Computed values

Formula & Symmetry & Case & Method & Remark & Formation energy per atom [eV/atom] & measured \\
\hline
LaCu3 & P63/mmc & - & DFT (r2SCAN) & - & -0.08 & - \\
HfNbTi3C5 & I4mm & - & SevenNet-0 (machine-learned potential) & - & -0.85 & - \\
cadmium metastannate & R3c & - & hybrid DFT (HSE06) & - & -1.43 & - \\
HfTi3Pt6Ni6 & Fmm2 & - & DFT (PBEsol) & - & -0.77 & - \\
NbMo2Pt2Si6 & Cm & - & OFR2 & doubtful: it includes the strain energy of another functional's geometry & -0.32 & - \\
Ca2CuGe2 & C2/m & - & DFT (PBEsol) & - & -0.59 & - \\
HfSn2GeO8 & Cmmm & - & hybrid DFT (HSE06) & - & -2.11 & - \\
Co2Ni3Pt5Cu6 & P1 & - & hybrid DFT (HSE06) & doubtful: it includes the strain energy of another functional's geometry & -0.17 & - \\
Mo2ReS5Te & Cm & - & rVV10 & - & -0.65 & - \\
CsRb3Ni2Bi4 & Amm2 & - & DFT (r2SCAN) & - & -0.31 & - \\
MgGa8 & I4/mmm & - & hybrid DFT (HSE06) & - & 0.01 & - \\
CsTl2NbTe2Se2 & Fmm2 & - & DFT (r2SCAN) & - & -0.80 & - \\
W2S2SeTe & Cm & two-dimensional (2D) nanosheet, 1 layer thick & MS-B86bl & doubtful: it includes the strain energy of another functional's geometry & -0.49 & - \\
InSeO3F & P-1 & - & DFT (PBEsol) & - & -1.43 & - \\
LaRhPtAl2 & P4/nmm & - & DFT (PBEsol) & - & -1.02 & - \\
Zr3TaSe7Te & Cm & two-dimensional (2D) nanosheet, 1 layer thick & rVV10 & - & -0.98 & - \\
TiNi5 & Cmmm & - & SevenNet-l3i5 (machine-learned potential) & - & -0.34 & - \\
Cu2GeSSe2 & Imm2 & - & PET-MAD-S 1.6 (machine-learned potential) & - & -0.32 & - \\
PtZn8 & I4/mmm & - & hybrid DFT (HSE06) & - & -0.18 & - \\
chalcopyrite magnesium germanium diarsenide & - & - & mBEEF & doubtful: it includes the strain energy of another functional's geometry & -0.37 & - \\
ordered InP0.5Sb0.5 & I-42d & - & DFT (LDA) & - & -0.14 & - \\
SnN2 & Pa-3 & - & DFT (r2SCAN) & - & 0.35 & - \\
Ti2FePtSb2 & I-42d & - & hybrid DFT (HSE06) & - & -0.62 & - \\
Y3GaAl3N7 & Cm & - & vdW-DF & doubtful: it includes the strain energy of another functional's geometry & -1.37 & - \\
Cs2TaCl6 & P-3m1 & - & DFT (PBEsol) & - & -1.70 & Cs2TaCl6 (Fm-3m): formation enthalpy = -1711 kJ/mol (single crystal, 298 K) \\
holmium oxide fluoride & R-3m & - & DFT (PBEsol) & - & -3.77 & formation enthalpy = -1220 kJ/mol (powder, 298 K, oxide melt drop solution calorimetry) \\
CmCl3 & P63/m & - & DFT (r2SCAN) & - & -2.54 & - \\
Ta4MoCr & P4/mmm & - & PET-OMat-S (machine-learned potential) & - & -0.08 & - \\
Sc8Sn3GeN2 & Amm2 & - & DFT (r2SCAN) & - & -1.18 & - \\
LaAgW2O8 & I-4 & - & hybrid DFT (HSE06) & - & -2.30 & - \\
Ti2RuSi2 & P4/mbm & - & DFT (PBEsol) & - & -0.83 & - \\
baria & P42/mnm & - & WC & doubtful: it includes the strain energy of another functional's geometry & -2.48 & BaO (NaCl type, Fm-3m): formation enthalpy = -553.5 kJ/mol (298 K) \\